Computed values

r2SCAN+U gives CrZnF₆ (R3̄, no. 148) a calculated direct band gap of 1.09 eV.
HSE06 gives Au₂K₄O (I4/mmm, no. 139) a calculated direct band gap of 1.68 eV.
HSE06 predicts that Cu₂CaS₂ (R3m, no. 160) has a calculated direct band gap of 2.67 eV, a density ρ of 3.56 g/cm³ and a formation energy with respect to competing phases of 116 meV atom⁻¹.
HSE06 gives Lu₆O₇S₂ (P3̄m1, no. 164) a calculated direct band gap of 4.27 eV.
r2SCANh predicts that Al₂BeS₄ (Pnma, no. 62) has a calculated direct band gap of 4.04 eV and a formation energy with respect to competing phases of -16 meV atom⁻¹.
HSE06 predicts that Hg3Te2Br2 (I213) has a calculated direct band gap of 2.81 eV. Experimentally, it has a band gap of 2.5 eV.
HSE06 predicts that Cs2PdI6 (Fm-3m) has a calculated direct band gap of 0.57 eV.
HSE06 gives BeLi₆O₄ (P4₂/nmc, no. 137) a calculated direct band gap of 7.15 eV.
HSE06 predicts that BiCaO₂I (Cmmm, no. 65) has a calculated direct band gap of 4.04 eV.
HSE06 predicts that SnMgK₂S₄ (I4̄, no. 82) has a calculated direct band gap of 3.59 eV.
HSE06 predicts that Sc₄C₃ (I4̄3d, no. 220) has a calculated direct band gap of 1.01 eV.
PBE gives Na₅SiAs₃ (C2/m, no. 12) (non-spin-polarized) a calculated direct band gap of 0.69 eV.
HSE06 predicts that In3AlAs2P2 (Pmc21) has a calculated direct band gap of 1.54 eV.
HSE06 predicts that Bi₃MgCa₂Cs₃ (Cmme, no. 67) has a calculated direct band gap of 1.55 eV.
HSE06 predicts that In₂Te₂Se (Imm2, no. 44) has a calculated direct band gap of 1.54 eV.
HSE06 predicts that VNa₄O₄F (P2₁, no. 4) has a calculated direct band gap of 5.83 eV.